Simulation summary

Within HSE, OsRuFe2P8 (C2/m) (-1% uniaxial strain along [001]) is found to have a calculated VBM–CBM gap of 1.15 eV. Within HISS, WC-type zirconium monosulfide is found to have a calculated VBM–CBM gap of 0.00 eV. When ZrS (NaCl type, Fm-3m) is measured, the band gap is 0 eV (a metal, no gap). Within HSE, cubic perovskite MoPbO₃ is found to have a calculated VBM–CBM gap of 0.00 eV. trigonal ordered InP₀.₂₅Sb₀.₇₅ (#156) (in the unit cell of In₄AsSb₃) was studied in mBEEF, where its calculated VBM–CBM gap equals 0.00 eV. monoclinic Tl₃La₃S₃TeSe₂ (#8) (+1.8% shear, axes [100] and [010]) was studied in DD-r2SCANH, where its calculated VBM–CBM gap equals 2.70 eV. tetragonal AgAu₃Sc₂ (#99) was studied in GGA-PBEsol, where its calculated VBM–CBM gap equals 0.00 eV. double perovskite La₂MgGeO₆ was studied in DD-r2SCANH, where its calculated VBM–CBM gap equals 6.94 eV. rhombohedral MoTa₃O₆ (#146) (in the unit cell of V₃MoO₆) was studied in GGA-PBEsol, where its calculated VBM–CBM gap equals 0.00 eV. trigonal IrRbSe₂ (#164) was studied in WC, where its calculated VBM–CBM gap equals 0.88 eV. tetragonal Be₂BaPAs (#107) was studied in HSE, where its calculated VBM–CBM gap equals 0.71 eV. monoclinic CdLiNaO₂ (#12) (+1.5% equibiaxial strain in (001)) was studied in GW (G0W0@r2SCAN), where its calculated VBM–CBM gap equals 2.59 eV. Within OFR2, Zn3Al (I4/mmm) is found to have a calculated VBM–CBM gap of 0.00 eV. Within DD-RSH-CAM, monoclinic Ba₂YTaO₆ (barium yttrium tantalate) (#12) (in the unit cell of Ba₂LaTaO₆) is found to have a calculated VBM–CBM gap of 6.06 eV. Experiment gives unstrained Ba2YTaO6 (Fm-3m) a band gap of 4.6 eV (powder, diffuse reflectance). Within HSE03, alpha-molybdenum ditelluride (P = 2 GPa) is found to have a calculated VBM–CBM gap of 0.89 eV. In experiments on MoTe2 (2H, P63/mmc) at ambient pressure, the band gap is 0.88 eV (300 K, infrared measurement at ambient conditions). monoclinic WO3 (P21/c) was studied in GGA-PBEsol, where its calculated VBM–CBM gap equals 1.44 eV. Experimentally, it has a band gap of 2.61 eV (monoclinic, powder, UV-vis diffuse reflectance). Within GGA-PBEsol, tetragonal TaN (tantalum nitride) (#109) ((001) biaxial strain, ε∥ = +2.4%, ε⊥ = 0) is found to have a calculated VBM–CBM gap of 0.62 eV. Measurements on unstrained TaN (ε, hexagonal B35) find a band gap of 0 eV (a metal, no gap). rhombohedral PbIn₂SrCl₆ (#146) was studied in HSE, where its calculated VBM–CBM gap equals 4.08 eV. Within HSE, cubic CuPt₆Mg (#225) is found to have a calculated VBM–CBM gap of 0.00 eV. Within TASK, trigonal SnGeSi (#156) (+2% equibiaxial strain in (0001)) (remark: doubtful: so small a gap may close between the k-points) is found to have a calculated VBM–CBM gap of 0.06 eV. Within N12, RbGaO2 (I-42d) is found to have a calculated VBM–CBM gap of 3.41 eV. Within r2SCANh, CdInAsTe (R3m) is found to have a calculated VBM–CBM gap of 0.46 eV. Within WC, tetragonal HgCuAgGeSe₄ (#82) ((100) biaxial strain, ε∥ = +1%, ε⊥ = 0) is found to have a calculated VBM–CBM gap of 0.00 eV. Within MS2, Ag2CdSiSe4 (I-42m) is found to have a calculated VBM–CBM gap of 0.68 eV. MnP-type NiSi (Pnma) was studied in rSCAN, where its calculated VBM–CBM gap equals 0.00 eV. Experimentally, it has a band gap of 0 eV (metallic, no gap). tetragonal SnSi₂Ge₃ (#119) (+1% uniaxial strain parallel to [001]) was studied in HSE, where its calculated VBM–CBM gap equals 0.83 eV. cubic AlY₃N (#221) (+0.8% equibiaxial strain in (111)) was studied in HSE, where its calculated VBM–CBM gap equals 0.00 eV. Within rev-vdW-DF2, In4PAsSb2 (Pmm2) (at 6 GPa) is found to have a calculated VBM–CBM gap of 0.00 eV. Within GLLB-SC, 2H-zinc sulfide (+4.5% shear, axes [0001] and [11-20]) is found to have a calculated VBM–CBM gap of 3.63 eV. As measured, unstrained ZnS (2H, P63mc) has a band gap of 3.91 eV (2 K, gap at Gamma). Within r²SCAN, hexagonal AlSb (aluminum antimonide) (#194) (-2% equibiaxial strain in (0001)) is found to have a calculated VBM–CBM gap of 0.00 eV. Experimentally, unstrained AlSb (zincblende, F-43m) has a band gap of 1.6 eV (0 K). Within optPBE-vdW, monoclinic ordered Ga₀.₂Sc₀.₄Al₀.₄N (#5) is found to have a calculated VBM–CBM gap of 2.85 eV. cubic FeAl (iron monoaluminide) (#221) was studied in r2SCAN+SOC, where its calculated VBM–CBM gap equals 0.00 eV. Experiment gives it a band gap of 0 eV (metallic, no gap). orthorhombic YSeCl (#59) was studied in DD-PBE0, where its calculated VBM–CBM gap equals 3.78 eV.